Q: What does r²SCAN0 give for calcium metaborate (I4/m)?
A: The calculated direct band gap is 8.566 eV.

As measured, MoO3 (orthorhombic alpha-MoO3, Pnma) has a smallest direct gap of 3.2 eV (nanostructure, diffuse reflectance spectroscopy).
Q: What does HSE06 give for epsilon-molybdenum(VI) oxide (+3% uniaxial strain along [100])?
A: The calculated direct band gap is 4.543 eV.